DFT results

| Crystal | Space group | Case | Theory | Remark | Result | observed |
|---|---|---|---|---|---|---|
| Ga2TeSe | - | sheet, +2% uniaxial strain in its plane, at right angles to a shortest lattice vector, other dimensions held | r²SCAN | - | energy relative to the unstrained structure 2.708 meV/atom; uniaxial stress (tension positive) 1.383 N/m | - |
| thortveitite-type In2Si2O7 | - | - | revTPSS | - | computed E_gap 2.81 eV | - |
| Ge5SiP6 | Cm, no. 8 | +2.4% uniaxial strain parallel to [100] | r²SCAN+D3(BJ) | - | computed min. direct gap 0.769 eV | - |
| GdFeO3-type SrRuO3 | - | (100) biaxial strain, ε = +2.4% | PBE+D2 | - | electronic DOS in a window of about ±0.4 eV centered on the Fermi energy 0.857 states/eV per atom | - |
| MgNi2-type TaCo2 | - | - | GGA-PBEsol | - | electronic DOS in a window of about ±0.4 eV centered on the Fermi energy 1.370 states/eV per atom; spin polarization P close to the Fermi level -6.47 %; largest atomic spin magnetic moment 0.216 μ_B | - |
| La2RuAlO6 | P4/mmm | - | SevenNet-l3i5 (machine-learned potential) | - | cell volume per atom 11.9 Å³/atom | - |
| BeCd2S2Se | P3m1 | - | HSE | - | computed min. direct gap 2.522 eV | - |
| Zn5S2Se2Te | R3m | +1.6% biaxial strain in the (0001) plane | GGA-PBEsol | - | perpendicular strain ε_⊥ along the (0001) normal -0.983 % | - |
| InTl3C3 | P-6m2, no. 187 | - | PET-MAD-S 1.6 (machine-learned potential) | - | K_0 68 GPa | - |
| GaAlO3 | R-3, no. 148 | -1.2% uniaxial strain parallel to [0001] | GGA-PBE | - | a 4.946 Å; unit-cell parameter c 13.25 Å; density 5.135 g/cm³; mean nearest-neighbour distance 1.898 Å; distance from gallium to the closest atom in its first coordination shell 1.933 Å; maximum first-shell bond length around gallium 2.122 Å | - |
| marcasite-type RuSb2 | - | - | DFT-LDA | - | cell volume per atom 21.1 Å³/atom | volume 21.05 Å³/atom (diffraction) |
| MgZnSi2O6 | R3, no. 146 | - | r²SCAN | - | c13 86.54 GPa; c33 347.3 GPa; c44 71.57 GPa; Poisson's ratio (Voigt–Reuss–Hill average) 0.278; longitudinal wave speed c_L in a polycrystal 8.887 km s⁻¹; isotropic aggregate V_S 4.929 km s⁻¹ | - |
| Ni3Al | Pmmn, no. 59 | - | EAM (force field) | - | cell volume per atom 12.1 Å³/atom | - |
| La2ScAlO6 | I4/m, no. 87 | (001) biaxial strain, ε = +1.6% | GGA-PBE | doubtful | m_h* (harmonic average over directions) 1.112 mₑ | - |
| γ′-Cu3Al | - | - | rSCAN | - | electronic DOS in a window of about ±0.2 eV centered on the Fermi energy 0.308 states/eV per atom | - |
| Hf2Ag | Cmcm, no. 63 | - | GGA-PBEsol | - | cell volume per atom 19.5 Å³/atom | - |